Simulation summary

CrSi2 in P6422
functional: DFT-PBEsol
remark: without LO-TO splitting
top zone-centre optical mode: 483 cm^-1
experiment: highest zone-centre phonon = 456 cm⁻¹ (the highest Raman-active mode, at 295 K, by Raman spectroscopy, on a single crystal)

rock-salt rubidium iodide
functional: DFT-PBEsol
static dielectric constant: 5.3
experiment: static permittivity = 4.79 (NaCl structure, 200 K)

AlBN2 in P-62m, at a pressure of 2 GPa
functional: DFT (LDA)
calculated bandgap: 2.16 eV

ordered MgBr1.5I0.5 in P3m1, [11-20] axis strained by +3%, remaining dimensions unchanged
functional: GW (G0W0 from PBE)
calculated minimum direct energy gap: 4.696 eV